Calculated properties

Crystal  Symmetry  System  Functional  Remark  Result  observed
K2Hg3Sn2S8  Aea2  -  rev-vdW-DF2  -  cell parameter a 19.682 Å; unit-cell parameter b 9.985 Å; c-axis lattice parameter 8.420 Å  a = 19.563, b = 9.853, c = 8.467 Å (293 K, diffraction, on the paper's own axes)
kesterite-type CZGeS  -  using the r²SCAN-relaxed structure  r2SCAN0  -  theoretical minimum direct band gap 2.81 eV  band gap = 2.11 eV (10 K, optical transmission)
cubic rubidium hexaiodotellurate(IV)  -  -  HSE06+D3  -  cell parameter a 11.378 Å  -
wulfenite (lead molybdenum oxide)  -  -  PBEsol  without LO-TO splitting  highest optical phonon frequency at Γ 867 1/cm  highest zone-centre phonon = 876 cm⁻¹ (tetragonal wulfenite, powder, Raman spectroscopy)
witherite (BaCO3)  Pnma  -  SCAN  -  formation enthalpy -2.48 eV atom⁻¹  formation enthalpy = -1213 kJ/mol (298 K)
monoclinic calcium aluminum niobium oxide (Ca2AlNbO6)  P21/c, monoclinic  -  r2SCAN  -  cell parameter a 5.360 Å; unit-cell parameter b 5.425 Å; c-axis lattice parameter 9.296 Å; lattice angle β 125.08 degrees  a = 5.378, b = 5.415 Å (X-ray powder diffraction, on the paper's own axes)
hexagonal platinum boride (Pt2B)  P63/mmc, hexagonal  -  B3LYP  -  cell parameter a 2.975 Å; c-axis lattice parameter 10.440 Å  -
δ-dinickel silicide  -  -  r2SCAN-L  -  cell parameter a 5.013 Å; unit-cell parameter b 3.709 Å; c-axis lattice parameter 7.031 Å  a = 7.061, b = 4.992, c = 3.741 Å (orthorhombic Co2Si-type, 300 K, Pbnm setting, powder x-ray diffraction, on the paper's own axes)
MgCu2-type GdAl2  -  -  AM05  -  polycrystalline shear modulus G 66.4 GPa; E (polycrystalline average) 156 GPa; orientation-averaged Poisson's ratio 0.178; C11 175 GPa; C12 34.0 GPa; C13 34.0 GPa  C11 = 169.3 GPa (4 K, measured elastic constants), C12 = 34.92 GPa (4 K, measured elastic constants)
orthorhombic barium dysprosium copper oxide (BaDy2CuO5)  Pnma, orthorhombic  -  PBE+D3  of the electrons alone, at long wavelengths  index of refraction (n) 2.56; birefringence 0.525  -
rhombohedral perovskite lanthanum aluminium oxide  -  -  PBE  -  formation enthalpy -3.27 eV atom⁻¹  formation enthalpy = -1801.6 kJ/mol, or -3.7345 eV/atom (perovskite, 298 K)
IrO2  P42/mnm  -  SCAN  -  volume per atom 10.6 A^3/atom  volume = 10.68 Å³/atom (diffraction)